We ran r2SCAN+D3(BJ)-ATM on TaIrO4 in P21/c, No. 14 (under 5 GPa pressure) and found that its mean electron mass is 0.84 m_e.
When PbZrO3 in Amm2 (at 6 GPa) is calculated with PBEsol (remark: without LO-TO splitting), the top optical phonon is 601 cm-1.
When Li2MnSiO4 (Pmn21) is measured, the volume is 10.52 Å³/atom (295 K, diffraction). When lithium manganese silicate in Fmm2, No. 42 is calculated with MACE-MPA-0 (machine-learned potential), the volume is 11 Å³/atom.
When zirconium diboride in P6/mmm, No. 191 (constrained to the TaB2 lattice) is calculated with PBEsol, the density of states within about 0.2 eV of the Fermi level is 0.099 states/eV per atom.
When CuMn2S4 in Fd-3m, No. 227 (under 1.5 GPa pressure) is calculated with HSEsol, the net moment is 1.0 μB/atom.
We ran SevenNet-l3i5 (machine-learned potential) on BaSrNb2O6 in P4/mmm, No. 123 (remark: without LO-TO splitting) and found that its top optical phonon is 554 cm-1.
When ordered Ga0.5Al0.5N in Pm, No. 6 is calculated with PBE, the lattice constant a is 5.483 Å, the lattice constant b is 3.166 Å, the lattice constant c is 10.50 Å, the density is 4.613 g/cm³, the mean distance to the nearest neighbour is 1.922 Å and the β of the conventional cell is 100.0 °.
We ran r2SCAN+D3(BJ)-ATM on Sc2TaNbO8 in I-4, No. 82 (under biaxial strain of -2% in the (001) plane) and found that its mean electron mass is 2.72 m_e.
We ran PBE on Mg2SnGeO6 in R3, No. 146 and found that its mean electron mass is 0.32 m_e.
We ran EAM (force field) on MoCoAl4 in R-3m, No. 166 (remark: doubtful: it relaxed to a cell whose proportions differ from the given one's by over 8%; without LO-TO splitting) and found that its top optical phonon is 262 cm-1.
We ran PBE on Sc6Lu2CN in Fm-3m, No. 225 and found that its volume is 20 Å³/atom.
We ran PBEsol on K2TiMoO6 in P4/mmm, No. 123 (under 10 GPa pressure) and found that its density of states within about 0.2 eV of the Fermi level is 0.089 states/eV per atom.
When SnOS in P213, No. 198 is calculated with PBE, the longitudinal speed of sound in a polycrystal is 4.387 km/s, the transverse speed of sound in a polycrystal is 1.451 km/s and the elastic Debye temperature is 193.8 K.
We ran PBE on CrTiZrN3 in Imm2 (+2% biaxial strain in the (001) plane, other dimensions held) and found that its net moment is 0.4 μB/atom.
When tungsten mononitride in P63mc, No. 186 (under biaxial strain of -2.4% in the (0001) plane) is calculated with SCAN, the calculated band gap is 0.0 eV.
We ran LDA on CuInBr4 in C2/m, No. 12 (remark: doubtful) and found that its hole mass (harmonic mean over directions) is 1.504 m_e.
We ran PBE on Cd3SnS4 in Pm-3m, No. 221 (remark: doubtful: it includes the strain energy of another functional's geometry) and found that its energy of formation is -0.5 eV/atom.
As measured, SnO2 (P42/mnm) has a band gap of 3.5 eV (n-type electrode). When SnO2 in P6222 is calculated with HSE06@PBE, the calculated band gap is 3.7 eV.
When LuAl2GaO6 in R3 is calculated with SevenNet-l3i5 (machine-learned potential) (remark: without LO-TO splitting), the top optical phonon is 680 cm-1.
We ran HSE06 on a 2D sheet of ZrSSe (isotropic in-plane strain of +3%) (remark: doubtful) and found that its electron affinity is 4.7 eV.
We ran PET-OMat-S (machine-learned potential) on MnCoSb2As2 in Pm (at 8 GPa) and found that its volume is 17 Å³/atom.
When Fe5Pt2Ni3 in P4/mmm (+0.5% biaxial strain in the (001) plane) is calculated with PET-OMat-S (machine-learned potential), the volume is 12 Å³/atom.
When K6Si2O7 in P21/c, No. 14 (under biaxial strain of +4.5% in the (100) plane, other dimensions fixed) is calculated with PBE, the calculated band gap is 3.0 eV.
We ran PBE+D3(BJ) on W3MoS4Se4 in P3m1 (-3% biaxial strain in the (0001) plane, other dimensions held) and found that its energy relative to the unstrained cell is 30.67 meV/atom and its mean in-plane stress, positive in tension is -9.186 GPa.